Computed values

Formula; Symmetry; Case; measured; Functional; Remark; Result
trigonal AlSi6SnZr10; P-31m, trigonal; -; -; SevenNet-l3i5 (machine-learned potential); without LO-TO splitting; highest-frequency Γ mode without LO–TO splitting 320 cm⁻¹
monoclinic NiPtSi4Ti2; Pm, monoclinic; +1.6% biaxial strain in the (001) plane, other dimensions held; -; PBE; -; "DOS within ~0.2 eV of E_F 0.399 states/eV per atom; strain energy 6.149 meV per atom; mean in-plane stress σ_∥ (positive = tensile) 4.513 GPa"
hexagonal indium monotelluride; P63/mmc, hexagonal; at 2 GPa; InTe (Fm-3m) at ambient pressure: volume 29.22 Å³/atom (diffraction); PET-OMat-S+D3(BJ) (machine-learned potential); -; V/N 33.1 Å³/atom
hexagonal zinc telluride; P63mc, hexagonal; -; ZnTe (P63mc): band gap 2.3 eV (nanostructure, micro-photoluminescence of single nanowires at room temperature); PBE; -; computed band gap 1.10 eV
monoclinic ordered Ta0.5Nb0.5O2; P21/c, monoclinic; +3.6% biaxial strain in the (100) plane; -; PBEsol; -; computed band gap 0.00 eV
tetragonal Ag6TlZn; P4/mmm, tetragonal; -; -; rSCAN; doubtful: the k-mesh, or the interpolation on it, may be too coarse; DOS within ~0.2 eV of E_F 0.278 states/eV per atom
rock-salt rubidium iodide; -; -; band gap 6.1 eV (rocksalt); HSE06+D4; -; computed band gap 4.75 eV
tetragonal CoMnNi6; P4/mmm, tetragonal; -1.5% uniaxial strain along [001]; -; PBE; -; "cell length a 3.564 angstrom; c-axis lattice parameter 7.006 angstrom; density ρ 8.694 g/cm^3; average nearest-neighbor distance ⟨d_NN⟩ 2.482 angstrom; shortest Ni–X distance (X in the first shell) 2.470 angstrom; first-shell Ni bond distance (max.) 2.528 angstrom"
sphalerite-type cadmium selenide; -; -; band gap 1.7 eV (zincblende, 300 K); GW (G0W0 from PBE); -; computed band gap 1.32 eV
cubic germanium monosulfide; F-43m, cubic; -; GeS (Pnma): volume 20.48 Å³/atom (diffraction); rev-vdW-DF2; -; V/N 27.8 Å³/atom
hexagonal PdSiTi4; P-6m2, hexagonal; on the lattice of Ru4SiPd; -; PBEsol; -; computed band gap 0.00 eV
monoclinic lanthanum lutetium oxide; C2/m, monoclinic; +1% uniaxial strain along [100]; -; r2SCAN; -; "cell length a 13.56 angstrom; unit-cell edge length b 3.799 angstrom; c-axis lattice parameter 6.484 angstrom; density ρ 8.134 g/cm^3; average nearest-neighbor distance ⟨d_NN⟩ 2.267 angstrom; shortest La–X distance (X in the first shell) 2.349 angstrom"